wurtzite GaP (P6<sub>3</sub>mc) / DD-RSH-CAM / calculated widest gap near the Fermi level: 2.235 eV / calculated gap between filled and empty levels: 2.235 eV [experimental value: GaP (wurtzite, P63mc): band gap 2.13 eV (nanostructure, 4 K)]
Li<sub>3</sub>AlCu<sub>12</sub> (Im-3m) / vdW-DF3-opt1 (remark: doubtful: it includes the strain energy of another functional's geometry) / energy of formation: -0.08 eV per atom
NiFe (R3m), substitutional Pt on the Ni site (site 3 of 4), dopant: Pt, 6.25% / DFT-PBEsol / density of states within about 0.4 eV of the Fermi level: 1.159 states/eV per atom / spin polarisation near the Fermi level: -29.34 % / net spin moment of the cell: 49.43 μB / largest spin moment on one atom: 2.616 μB
ordered Ge<sub>0.75</sub>Si<sub>0.25</sub> (Pm), substitutional C on the Ge site (site 3 of 12), 1 out of 24 / DFT-HSE06 / calculated gap between filled and empty levels: 0.184 eV
MoSi (P4/nmm), neutral missing Mo atom, 32 atoms/cell / DFT-r2SCAN / density of states within about 0.4 eV of the Fermi level: 0.379 states/eV per atom
Hf<sub>2</sub>C(11-20) surface (R-3m), thickness t = 8.2 Å / DFT-r2SCAN / density of states within about 0.2 eV of the Fermi level: 0.667 states/eV per atom
K<sub>3</sub>NaH<sub>4</sub>S<sub>4</sub> (P1) / evGW0@r²SCAN / onset of strong absorption (10 per μm): 7.075 eV / reflectance at 589 nm: 4.218 % / refractive index at 589 nm: 1.517 / extinction coefficient at 589 nm: 0.000 / refractive index at 193 nm: 1.777 / extinction coefficient at 193 nm: 0.126
Ca<sub>2</sub>Au<sub>6</sub>Sb, (10-10) surface slab, thickness ≈ 11 Å, indices referred to the ordered cell, Cu substituted for the outermost Au / DFT-PBEsol / work function: 3.56 eV
AgCu<sub>2</sub>I<sub>4</sub> (P-42m), substitutional Cd on the Cu site, 1 out of 8 / DFT-PBEsol / substitution energy: -1.14 eV
Ca<sub>2</sub>Pd<sub>4</sub>AgSb<sub>3</sub> (P-4m2) / vdW-DF3-opt1 / density of states within about 0.4 eV of the Fermi level: 0.453 states/eV per atom
1T-ZrTe<sub>2</sub>, substitutional Hf on the Zr site, 1 out of 9 / r²SCAN+D3(BJ) / density of states within about 0.4 eV of the Fermi level: 0.243 states/eV per atom
Ba<sub>2</sub>TaN<sub>3</sub> (C2/c), substitutional As on the N site (site 1 of 4), 1 out of 12 / DFT-HSE06 / lattice constant a: 6.562 Å / lattice constant b: 11.71 Å / lattice constant c: 13.62 Å / mean distance from the doped site to its 2 nearest neighbours: 2.466 Å / change in volume per atom: 7.742 %